First-principles data

| formula | space group | experiment | method | result |
|---|---|---|---|---|
| ZrB2 | Cmmm | ZrB2 (P6/mmm): volume = 10.18 Å³/atom (diffraction) | DFT (r2SCAN) | mean atomic volume 10.3 Å3/atom |
| GaN | P42/mnm | - | DFT (r2SCAN) | max. principal κL (300 K, BTE, r2SCAN) 198.89 W/(m K) |
| MgGa2GeSb4(1 1 0) | I-4 | - | DFT (r2SCAN) | surface energy σ 0.54 J m-2 |
| RbSc2NbO6 | R-3 | - | PBE0 | enthalpy of formation -3.11 eV per atom |